Ga$_3$AlSb$_4$ in Pm, No. 6, neutral Al on the Ga site (site 2 of 6), calculated in a cell of 32 atoms by r2SCAN0 -> calculated largest energy gap near the Fermi level 1.444 eV, calculated energy of the lowest unoccupied state relative to the highest occupied state 1.444 eV
Heusler Ni2MnSn in Fm-3m by DFT (PBE) -> V/N 13.8 Å^3/atom; vs lab value: volume 13.85 Å³/atom (diffraction)
Hf2Ta3 in C2/m, (100) surface, 13.8 Å film by DFT-LDA -> WF 3.61 eV
Zr$_4$Nb$_2$C$_3$N$_3$ in P-3m1, No. 164 by DFT (PBEsol) -> DOS within ~0.4 eV of E$_F$ 0.296 states/eV per atom
BiSeCl(001) slab in Pnma, No. 62, film thickness 15.6 Å by DFT (PBE) (remark: doubtful: this method may have relaxed the cell to another structure than the given one) -> average distance from each atom to its closest neighbor 2.834 Å, slab thickness between the outermost nuclei 15.06 Å, min. internuclear distance 2.700 Å
Co$_2$Cu(001) slab in P2/m, No. 10, film thickness 12.1 Å by PET-OMat-S (machine-learned potential) -> surface energy γ 1.67 J m⁻²
W$_4$Re(0001) slab in R-3m, No. 166, film thickness 9.1 Å by MACE-MPA-0 (machine-learned potential) -> surface energy γ 3.67 J m⁻²
wurtzite CdTe in P63mc, (10-10) surface, 16.1 Å film by bond-order (force field) -> surface energy γ 0.49 J m⁻²
Ni(001) slab, film thickness 5.2 Å by DFT (PBE) -> magnetic moment 0.68 Bohr magnetons per atom
ZrTa$_2$Ga$_9$(100) slab in C2/m, No. 12, film thickness 13.8 Å by DFT-LDA -> WF 4.32 eV
Ta$_2$NbVO$_{10}$ in Pm, No. 6, N on the O site (site 9 of 10), 5% N doping by DFT (PBEsol) -> net μ$_{spin}$ per cell 1 Bohr magnetons, maximum atom-resolved spin moment 0.485 Bohr magnetons
Ti$_4$Co$_4$Sb$_3$As in P-43m, No. 215 by MACE-MPA-0+D3(BJ) (machine-learned potential) -> isotropic aggregate V$_S$ 3.329 km s⁻¹, θ$_D$^el 440.1 K
Li6O2ClBr in P4/mmm, neutral O vacancy, 30-atom cell, from the pure elements by DFT (PBEsol) (remark: doubtful: it includes the strain energy of another functional's geometry) -> formation energy 6.49 eV
Al$_3$B$_5$N$_8$ in Cm, No. 8 by r2SCAN meta-GGA -> average distance between Al and its 4 nearest neighbours 1.810 Å
Mo$_4$STe$_7$ in Pm, No. 6 by PET-OMat-S (machine-learned potential) (remark: doubtful: it includes the strain energy of another functional's geometry) -> formation enthalpy -0.26 eV per atom
Ba$_2$AlNbO$_6$ in P4/mmm, No. 123, neutral missing O atom (next to 2 Nb), calculated in a cell of 30 atoms by AM05 (remark: doubtful: the moment doesn't fit the electron count, so bands are partly filled on this k-mesh) -> net μ$_{spin}$ per cell 1.247 Bohr magnetons, maximum atom-resolved spin moment 0.346 Bohr magnetons
GaAlBAs$_3$ in P3m1, No. 156, neutral missing Ga atom, calculated in a cell of 24 atoms by optB88-vdW (remark: doubtful: the moment doesn't fit the electron count, so bands are partly filled on this k-mesh) -> calculated energy of the lowest unoccupied state relative to the highest occupied state 0.000 eV
MoTaV$_2$O$_8$ in Cm, No. 8 by DFT (PBE) -> average distance from V to the nearest atom 1.898 Å, average distance from Ta to the nearest atom 1.794 Å
NiAg in P-6m2, (11-20) surface, 4.0 Å film by r2SCAN meta-GGA -> spin polarisation in the vicinity of the Fermi level -60.25 %
Pt$_6$Si$_2$Ge in P-6, No. 174 by DFT (PBE) -> DOS within ~0.4 eV of E$_F$ 0.212 states/eV per atom
NiRu(110) slab in P4/mmm, No. 123, film thickness 10.9 Å by DFT (PBEsol) -> surface energy γ 2.97 J m⁻²
HfZrO$_4$(110) slab in I4$_1$/a, No. 88, film thickness 3.6 Å by DFT (PBEsol) -> surface energy γ 1.00 J m⁻²
anti-Ruddlesden–Popper Ca$_4$As$_2$O(100) slab, film thickness 4.5 Å by DFT (PBEsol) -> ionization energy 3.21 eV
Sr$_2$TiTaO$_6$ in P4/mmm, No. 123, Na on the Sr site, site fraction 1/8 by DFT (PBEsol) (remark: doubtful) -> DOS within ~0.4 eV of E$_F$ 0.180 states/eV per atom
TaO$_2$(110) slab in I4$_1$/amd, No. 141, film thickness 7.1 Å by r2SCAN meta-GGA -> DOS within ~0.2 eV of E$_F$ 0.098 states/eV per atom
Cd$_2$ZnS$_2$Se(010) slab in Imm2, No. 44, film thickness 6.1 Å by HSE06@PBE -> calculated direct band gap 2.558 eV
ZrTa$_5$C$_6$ in P-3m1, No. 164, neutral missing Ta atom (site 1 of 3), calculated in a cell of 36 atoms by DFT (PBE) -> average nearest-neighbor outward relaxation at the defect site 0.035 Å, maximum displacement of a host atom from its unrelaxed position 0.087 Å
Hg4TeS3 in P-43m by PET-OMat-S+D3(BJ) (machine-learned potential) -> isotropic aggregate V$_S$ 1.332 km s⁻¹, θ$_D$^el 147.1 K
SrCa$_3$Hg$_2$Sn$_2$ in P-4m2, No. 115, neutral Ca on the Hg site, 32-site supercell, all Δμ = 0 relative to the elemental phases by r2SCAN+D3(BJ)-ATM+SOC (remark: doubtful: it includes the strain energy of another functional's geometry) -> formation energy 0.66 eV
PdNb$_2$S$_6$ in C2/m, No. 12, ultrathin sheet, 1-layer by r2SCAN+D3(BJ) -> DOS within ~0.2 eV of E$_F$ 0.151 states/eV per atom
TiSi$_4$C$_5$ in R3m, No. 160 by r2SCANh -> calculated largest energy gap near the Fermi level 1.799 eV, calculated energy of the lowest unoccupied state relative to the highest occupied state 1.799 eV
Ti$_2$Ag in I4/mmm, No. 139, neutral Ti on the Ag site, biaxially strained by +2% in the (001) plane, cell of 27 atoms by DFT (PBEsol) -> DOS within ~0.4 eV of E$_F$ 0.892 states/eV per atom